Computed values

tetragonal Na2LiGaI4 (I4/mmm, no. 139) | PBEsol | volume per atom: 31.3 Å3/atom
rhombohedral GaAl4P5 (R3m, no. 160) | r2SCAN | volume per atom: 20.5 Å3/atom
epsilon-Bi2O3 (Pccn), +1.5% biaxial strain in the (100) plane | LDA | volume per atom: 17.3 Å3/atom; vs measured: unstrained Bi2O3 (Pccn): volume = 17.62 Å³/atom (293 K, diffraction)
La2GaSe (R-3m) | r2SCAN+SOC | volume per atom: 30.1 Å3/atom
YIrZn (Cmcm) | PBEsol | volume per atom: 18.4 Å3/atom
rhombohedral NiZrO3 (R-3, no. 148), +1% (10-10) biaxial strain | r2SCAN+rVV10 | volume per atom: 11.4 Å3/atom
orthorhombic Cd2Mg2STe2Se (Amm2, no. 38) | vdW-DF-cx | volume per atom: 30.1 Å3/atom
CoPtCu2 (C2/m) | HSE06 | volume per atom: 13.0 Å3/atom
hexagonal KIF2 (P63/mmc, no. 194), +3% (10-10) biaxial strain | HSEsol | volume per atom: 26.2 Å3/atom
rhombohedral CoNiSn4 (R-3m, no. 166) | HSE12s | volume per atom: 19.3 Å3/atom
chalcopyrite cadmium germanium diarsenide, +1.5% uniaxial deformation along [110] | SCAN | volume per atom: 25.3 Å3/atom
trigonal GeSi3 (P3m1, no. 156), -2.4% (0001) biaxial strain | PBEsol | volume per atom: 19.8 Å3/atom
ReRh2 (Cmcm), +2% biaxial strain in the (010) plane | HSE06 | volume per atom: 14.0 Å3/atom
tetragonal Zn2GeSiSb4 (I-4, no. 82) | optB88-vdW | volume per atom: 29.5 Å3/atom
Y2In3Ga3N8 (P3m1) | HSE06 | volume per atom: 14.5 Å3/atom
cubic MgPt6Ag (Fm-3m, no. 225) | PBEsol | volume per atom: 15.2 Å3/atom
PbBiVO5 (P-1) | r2SCAN | volume per atom: 16.0 Å3/atom
Cd3Hg2Zn3S8 (P3m1) | Stillinger-Weber (force field) | volume per atom: 22.9 Å3/atom
KHgF (P4/nmm) | PBEsol | volume per atom: 23.5 Å3/atom
Mg2Hf2As3P (Pm) | PET-OMat-S (machine-learned potential) | volume per atom: 20.3 Å3/atom
orthorhombic AlBNP (Pmm2, no. 25), -3% (010) biaxial strain | LDA | volume per atom: 10.6 Å3/atom
tetragonal MgTiCu2 (P4/mmm, no. 123) | PET-OMat-S (machine-learned potential) | volume per atom: 15.1 Å3/atom
ZnSiN2 (I-42d) | PBEsol | volume per atom: 10.2 Å3/atom
ZrPbTeSe6 (Cm) | r2SCAN | volume per atom: 28.6 Å3/atom
monoclinic InGaAl2P3Sb (Cm, no. 8) | HSE06 | volume per atom: 23.6 Å3/atom
trigonal Hf2TaSe4Te2 (P3m1, no. 156) | HSE06+D3(BJ) | volume per atom: 23.8 Å3/atom
Ca4SeTe3 (Cmmm), -3% uniaxial strain along [010] | PBEsol | volume per atom: 29.0 Å3/atom
tetragonal CsMgH2F (P4/mmm, no. 123) | SOGGA | volume per atom: 14.6 Å3/atom
m-hafnium dioxide, at 6 GPa | PET-OMAD-S (machine-learned potential) | volume per atom: 10.9 Å3/atom; vs measured: HfO2 (P21/c) at ambient pressure: volume = 11.53 Å³/atom (diffraction)
V2W (C2/m) | vdW-DF3-opt2 | volume per atom: 14.0 Å3/atom
cubic Ni7Ag (Fm-3m, no. 225) | HSE06 (remark: doubtful) | volume per atom: 12.2 Å3/atom
Ca3ZnO4 (Pm) | rigid-ion Morse (force field) | volume per atom: 15.5 Å3/atom